- Co2 Ga1 Ti1 in Fm-3m, cubic: r2SCANh spin contribution to the Co magnetic moment 1.49 μB
- Co1 O6 Sb2 in P42/mnm, tetragonal: LDA spin contribution to the Co magnetic moment 2.39 μB; vs measured: ordered moment 3.3 μB (for Co, give or take 0.2, extrapolated to 0 K, by neutron diffraction)
- brownmillerite-type Sr2Co2O5 in Ima2, orthorhombic: B3LYP spin contribution to the Co magnetic moment 2.82 μB, spin contribution to the O magnetic moment 0.32 μB; vs measured: ordered moment 3.12 μB (for Co, give or take 0.13, the larger of two, on the octahedral site, at 10 K, by neutron diffraction, on a powder)
- Co2B in I4/mcm: HSEsol spin contribution to the Co magnetic moment 1.62 μB; vs measured: ordered moment 0.8 μB (tetragonal CuAl2-type, for Co)
- Br2 Co1 in P-3m1, trigonal: HSE06 spin contribution to the Co magnetic moment 2.68 μB; vs measured: ordered moment 2.8 μB (for Co, neutron diffraction)
- MnP-type CoP: revPBE+D3 spin contribution to the Co magnetic moment 0.00 μB
- Heusler Co2MnSi in Fm-3m: PBE spin contribution to the Co magnetic moment 1.07 μB, spin contribution to the Mn magnetic moment 2.89 μB; vs measured: ordered moment 0.75 μB (Heusler, for Co), ordered moment 3.57 μB (Heusler, for Mn)
- double perovskite Ba2CoWO6: r2SCAN+U spin contribution to the Co magnetic moment 2.65 μB; vs measured: ordered moment 2 μB (for Co, at 2 K, by neutron diffraction, on a powder)
- CdCl2-type CoCl2 in R-3m, rhombohedral: LDA spin contribution to the Co magnetic moment 2.38 μB; vs measured: ordered moment 3.1 μB (rhombohedral, for Co, neutron diffraction)
- Co1 F2 in P42/mnm, tetragonal: BLYP spin contribution to the Co magnetic moment 2.53 μB; vs measured: ordered moment 2.57 μB (for Co, at a low temperature)
- Co3 S2 Sn2 in R-3m, rhombohedral: vdW-DF-cx spin contribution to the Co magnetic moment 0.34 μB; vs measured: ordered moment 0.33 μB (rhombohedral shandite, single crystal, for Co, 10 K, SQUID hysteresis loop)
- α-CoI2 in P-3m1, trigonal: vdW-DF2 spin contribution to the Co magnetic moment 2.40 μB